Benchmark for Cs2MoCl6 (Fm-3m)

Volume. Calculations give 29.34 Å³/atom with DFT-PBEsol, 29.45 Å³/atom with r2SCAN+U+rVV10 and 34.83 Å³/atom with MACE-MPA-0 (machine-learned potential). In the lab it is 29.58 Å³/atom (293 K, diffraction).

Formation energy. Calculations give -1.756 eV/atom with r2SCAN+U+rVV10. In the lab it is -1512 kJ/mol, or -1.741 eV/atom (formation enthalpy, single crystal, 298 K).

Lattice constant a. Calculations give 10.18 Å with DFT-PBEsol. Measurements give 10.212 Å (single crystal, 293 K, single-crystal X-ray diffraction) and 10.27 Å (K2PtCl6 type, X-ray powder diffraction).